SrPd₂Al in P6₃/mmc; SCAN; volume: 22 Å^3/atom
NbRu2Al in Fm-3m; MS1; volume: 15 Å^3/atom [expt.: volume 14.43 Å³/atom (diffraction)]
RbK4AuSb2 in R-3m; vdW-DF3-opt1; volume: 36 Å^3/atom
MnCoAl in P4/nmm; MACE-MPA-0 (machine-learned potential); volume: 11 Å^3/atom
ZrMo₂SiC₄ in P3m1; HSE06 hybrid DFT; volume: 13 Å^3/atom
B6Sb5P in P31m; GGA-PBEsol; volume: 17 Å^3/atom
RbCsAuBi in Ama2; r²SCAN+D3(BJ)-ATM; volume: 41 Å^3/atom
SrRu₂P₂ in Fmmm; HSE12+SOC; volume: 18 Å^3/atom
AuAgSe₄ in P2/c; r2SCAN meta-GGA; volume: 24 Å^3/atom
ZnCd₂S₃ in Cmc2₁; PET-OMAD-S+D3(BJ) (machine-learned potential); volume: 22 Å^3/atom
magnesium indium telluride in P-42m; MS2; volume: 35 Å^3/atom
WTaAl2 in Cmmm; MS1; volume: 16 Å^3/atom
cubic CsYbCl₃, +1.6% axial strain in the [110] direction; SG4; volume: 30 Å^3/atom
indium mononitride in F-43m, biaxially strained by -2.4% in the (001) plane; PET-OMAD-S+D3(BJ) (machine-learned potential); volume: 15 Å^3/atom [expt.: unstrained InN (P63mc): volume 15.39 Å³/atom (diffraction)]
MoRh in Cmmm; r²SCAN+D3(BJ); volume: 14 Å^3/atom
rutile GeO2 in P42/mnm, -1% uniaxial strain along [110]; DFT-LDA; volume: 9 Å^3/atom [expt.: unstrained GeO2 (P42/mnm): volume 9.20 Å³/atom (diffraction)]
RbGaO₂ in I-42d; AM05; volume: 16 Å^3/atom
Y3Al2InN6 in C2/m; r2SCAN meta-GGA; volume: 13 Å^3/atom
cadmium monosulfide in P3₂21; rev-vdW-DF2; volume: 22 Å^3/atom [expt.: CdS (F-43m): volume 24.81 Å³/atom (diffraction)]
BaIn2AgZn in I4mm; r2SCAN meta-GGA; volume: 26 Å^3/atom
Ti₂TaW₅ in C2/m, biaxially strained by +3% in the (001) plane; GGA-PBEsol; volume: 16 Å^3/atom
V₄GaGeC₂ in P-6m2; r²SCAN+SOC; volume: 12 Å^3/atom
HfS2 in Pca21; MACE-MPA-0 (machine-learned potential); volume: 20 Å^3/atom
Ca₄PAsBr₂ in P2/m; mBEEF; volume: 29 Å^3/atom